With PBEsol, we obtain for Ba2AcLaO4I2 in Cm a formation energy of -2.93 eV atom⁻¹.
With HSE06, we obtain for ZrTaV4 in Cm (remark: doubtful: it includes the strain energy of another functional's geometry) a formation energy of -0.01 eV atom⁻¹.
Calculations on ordered Mg0.4Hg0.4Zn0.2Te in R3m (R3m ordering, 12% unlike pairs) with PET-OMAD-S (machine-learned potential) yield a formation energy of -0.45 eV atom⁻¹.
With PET-MAD-S 1.6 (machine-learned potential), we obtain for Sn2Pb3Se3Te2 in R-3m a formation energy of -0.50 eV atom⁻¹.
With HSE06, we obtain for BiCrBr6 in C2 (remark: doubtful: it includes the strain energy of another functional's geometry) a formation energy of -0.98 eV atom⁻¹.
With PBEsol, we obtain for Ag4AlGa3Te8 in C2 a formation energy of -0.24 eV atom⁻¹.
Calculations on In3ScO6 in R-3 with vdW-DF2 (remark: doubtful: it includes the strain energy of another functional's geometry) yield a formation energy of -2.12 eV atom⁻¹.
Calculations on In2Ge in Fm-3m with LDA yield a formation energy of 0.11 eV atom⁻¹.
With BEEF-vdW, we obtain for Y2Ni3AlGe4 in P-4m2 (remark: doubtful: it includes the strain energy of another functional's geometry) a formation energy of -0.63 eV atom⁻¹.
Calculations on ordered Hf0.75Ti0.25P in P3m1 with PBEsol yield a formation energy of -1.34 eV atom⁻¹.
Calculations on MoSeTe in P-3m1 with rev-vdW-DF2 yield a formation energy of -0.44 eV atom⁻¹.
Calculations on CoAg2Cu2 in I4/mmm with PET-OMat-S (machine-learned potential) yield a formation energy of 0.16 eV atom⁻¹.
With r2SCAN, we obtain for HfRhCoGa in F-43m (remark: doubtful: it includes the strain energy of another functional's geometry) a formation energy of -0.73 eV atom⁻¹.
Calculations on BiIrF6 in R-3 with LDA (remark: doubtful: it includes the strain energy of another functional's geometry) yield a formation energy of -1.99 eV atom⁻¹.
With OFR2, we obtain for HfTiW2Si4 in Pmmm (remark: doubtful: it includes the strain energy of another functional's geometry) a formation energy of -0.14 eV atom⁻¹.
With r2SCAN, we obtain for HgTl4P4Te in R3m a formation energy of 0.09 eV atom⁻¹.
With r2SCAN, we obtain for CuGaO2 in C2 (remark: doubtful: it includes the strain energy of another functional's geometry) a formation energy of -1.36 eV atom⁻¹.
With PET-OMat-S (machine-learned potential), we obtain for Re5Fe in Cmmm a formation energy of 0.08 eV atom⁻¹.
With vdW-DF, we obtain for HfTaS2Te2 in P3m1 (remark: doubtful: it includes the strain energy of another functional's geometry) a formation energy of -0.96 eV atom⁻¹.
Calculations on K2HgSiSSe3 in Cm with r2SCAN+D3(BJ) (remark: doubtful: it includes the strain energy of another functional's geometry) yield a formation energy of -0.90 eV atom⁻¹.
Calculations on BaGa2B2O7 in R32 with TM yield a formation energy of -2.32 eV atom⁻¹.
In the lab, PuAl3 (9-layer polytype, R-3m) shows a formation enthalpy of -180.7 kJ/mol, or -0.4683 eV/atom (solution calorimetry). Calculations on PuAl3 in Pm-3m with PET-OMat-S (machine-learned potential) yield a formation energy of -0.32 eV atom⁻¹.
Calculations on TaRh in Pm-3m with PET-OMat-S (machine-learned potential) yield a formation energy of -0.26 eV atom⁻¹.
Calculations on Cs2PbCl4 in C2/m with N12 (remark: doubtful: it relaxed to a cell whose proportions differ from the given one's by over 8%) yield a formation energy of -1.60 eV atom⁻¹.